Relaxed structures from a DFT study of SnO2 (P42/mnm) with Mn on 4.17% of the Sn sites (1.1×10²¹ cm⁻³); periodic array of neutral dopants, at the undoped r2SCAN lattice

They can include metastable forms, forms that only their symmetry keeps from distorting, and reference structures, such as a clean host or a free molecule. Many lattices were held, and may come from another functional.

A doped cell (1 Mn, 48 O and 23 Sn atoms, net moment 3 μB), relaxed in r2SCAN on the undoped crystal's lattice:
72
Lattice="0 9.5187 0 -9.5187 0 0 4.7593 4.7593 9.6027" pbc="T T T"
O -0.884 0.883 1.48
O -8.631 8.631 1.481
O -5.694 0.911 1.597
Sn -7.169 2.346 1.587
Sn -2.36 2.361 1.582
O -8.603 3.822 1.597
O -3.83 3.83 1.599
O -5.685 5.685 1.6
O -0.912 5.694 1.597
Sn -7.154 7.156 1.583
Sn -2.346 7.169 1.587
O -3.821 8.604 1.597
Sn 0.002 9.517 3.149
O -6.222 3.292 3.19
O -1.438 3.281 3.188
Sn -4.757 4.758 3.205
Sn 0.002 4.758 3.196
O -3.292 6.223 3.19
O 1.443 6.235 3.189
O -6.234 8.077 3.189
O -1.444 8.071 3.2
Sn -4.757 9.517 3.196
O -3.281 10.959 3.188
O 1.447 10.963 3.2
Sn -7.137 2.378 4.8
O -3.834 3.835 4.818
O 0.925 3.836 4.8
O -5.68 5.68 4.817
O -0.921 5.68 4.8
Sn -7.137 7.137 4.8
Sn -2.378 7.137 4.8
O -3.835 8.594 4.8
O 0.925 8.594 4.782
O -5.68 10.44 4.8
O -0.921 10.439 4.782
Sn -2.378 11.897 4.8
O -6.203 3.312 6.4
O -1.473 3.315 6.411
Sn 0.002 4.757 6.404
O -3.312 6.204 6.4
O 1.478 6.199 6.411
O -6.199 8.041 6.412
O -1.463 8.052 6.41
Sn -4.758 9.517 6.404
Sn 0.002 9.517 6.395
O -3.316 10.993 6.411
O 1.467 10.982 6.409
Sn -4.758 4.758 6.451
O -0.935 5.67 8.003
Sn -2.41 7.105 8.013
Sn 2.399 7.119 8.017
O -3.844 8.581 8.003
O 0.93 8.589 8
O -0.926 10.445 8
O 3.849 10.454 8.003
Sn -2.396 11.914 8.017
Sn 2.413 11.928 8.013
O 0.939 13.364 8.003
O 3.876 5.643 8.12
O -3.871 13.391 8.119
O -3.376 6.139 9.602
O 1.432 6.23 9.602
O -1.478 8.036 9.601
O 3.29 8.087 9.601
Sn -4.757 9.517 9.601
Sn 0.002 9.517 9.601
O -3.286 10.948 9.602
O 1.482 10.998 9.602
O -1.428 12.805 9.601
O 3.38 12.894 9.601
Mn -4.757 14.276 9.601
Sn 0.002 14.276 9.601

A doped cell at another concentration (1 Mn, 32 O and 15 Sn atoms, net moment 3 μB), relaxed in r2SCAN on the undoped crystal's lattice:
48
Lattice="4.7593 4.7593 6.4018 -4.7593 4.7593 -6.4018 -4.7593 -4.7593 6.4018" pbc="T T T"
O -3.872 3.874 -4.915
Sn -2.365 2.367 -1.591
O -3.834 3.836 -1.615
Mn -9.517 0.001 -0.002
Sn -4.759 0.002 -0.003
O -3.332 1.477 -0.003
O -1.475 3.333 -0.003
O -0.886 0.888 1.488
O -3.817 -0.904 1.599
O -5.702 0.908 1.598
Sn -2.365 2.367 1.584
O -3.834 3.835 1.61
O 0.906 3.819 1.598
O -0.905 5.703 1.598
O -6.221 -1.46 3.197
O -1.454 -1.454 3.214
Sn -4.759 0.002 3.198
Sn 0.001 0.002 3.163
O -3.297 1.463 3.198
O 1.456 1.457 3.214
O -1.461 3.299 3.198
Sn 0 4.761 3.198
O 1.462 6.223 3.197
Sn -2.416 -2.415 4.807
O -3.853 -0.941 4.797
O -5.665 0.944 4.798
O -0.924 0.926 4.787
Sn -2.393 2.395 4.811
Sn 2.416 2.418 4.808
O 0.942 3.856 4.797
O -0.942 5.667 4.798
O -3.872 3.874 4.91
O -3.381 -3.379 6.399
O -1.485 -1.483 6.398
Sn -4.759 0.001 6.398
Sn 0.001 0.001 6.399
O -3.283 1.428 6.399
O 1.484 1.486 6.399
O -1.425 3.285 6.399
O 3.381 3.382 6.399
Sn -2.416 -2.415 7.991
O -0.925 0.925 8.011
Sn -2.393 2.395 7.986
Sn 2.416 2.418 7.991
O -1.455 -1.454 9.584
Sn 0 0.001 9.636
O 1.455 1.456 9.584
O -0.886 0.888 11.311
